Calculated properties

Formula	Space group	Case	observed	Functional	Remark	Result
Y6NbSe12	R-3	-	-	LDA	-	near-Fermi-level density of states (DOS, window half-width ≈ 0.4 eV) 0.492 states/eV per atom
lead cadmium tin sulfide Pb2CdSn2S5	R-3m	-	-	PET-OMat-S (machine-learned potential)	-	mean atomic volume 25 Å³/atom
calcium magnesium antimonide CaMgSb	I4/mmm	-1% strain applied along the [001] axis	-	optB88-vdW	-	near-Fermi-level density of states (DOS, window half-width ≈ 0.2 eV) 0.228 states/eV per atom
Ti3Rh2Cu2Al	Pmm2	-	-	WC	-	near-Fermi-level density of states (DOS, window half-width ≈ 0.2 eV) 0.908 states/eV per atom
tantalum oxide Ta2O5	C2/m	-	Ta2O5 (phase not stated): refractive index 2.24 (single crystal, at 514.5 nm)	HSE06+BSE	-	E_b (lowest direct exciton) 0.776 eV; lowest dipole-allowed exciton energy 4.103 eV; BSE refractive index at 589 nm 2.070
Ti4N2O5	I4cm	-	-	MACE-MPA-0 (machine-learned potential)	-	lowest optical phonon frequency at Γ (imaginary shown as negative) 76.78 cm-1
InRhCo2C	P4/mmm	on the lattice of MgRhCo2C	-	LDA	-	magnetic moment 0.0 μB/atom
BiSb3As4Te4	Cm	using the BiSb3As4Se4 cell parameters	-	r2SCAN+rVV10	-	calculated E_gap 0.0 eV
indium gallium sulfide In2GaS	Cmcm	-3% (010) biaxial strain	-	r²SCAN	-	distance from S to its farthest first-shell neighbor 2.908 Å; (010) out-of-plane strain 3.250 %
Ba4Zn2PNAs2	Pm	-	-	BLYP+D3(BJ)	doubtful	CBM effective mass 0.32 mₑ
ordered AlP0.5Sb0.5	Ama2	-	-	WC	doubtful: it includes the strain energy of another functional's geometry	ΔH_f -0.3 eV per atom
silver indium selenide AgInSe2	Imma	-	AgInSe2 (I-42d): volume 27.00 Å³/atom (diffraction)	PBEsol	-	mean atomic volume 22 Å³/atom
Ti2TaCo	Ama2	-	-	SevenNet-0 (machine-learned potential)	-	ΔH_f -0.2 eV per atom
sodium lutetium scandium telluride Na2LuScTe4	P2/m	-	-	B1WC	-	calculated E_gap 1.6 eV
CTe2	R-3c	at 1 GPa	-	BEEF-vdW	-	mean atomic volume 35 Å³/atom
manganese nitride Mn3N	P6_322	-	-	r²SCAN	-	near-Fermi-level density of states (DOS, window half-width ≈ 0.2 eV) 0.374 states/eV per atom; electron spin polarization in an energy window around E_F 9.24 %; largest single-site spin moment (m_max) 3.174 μB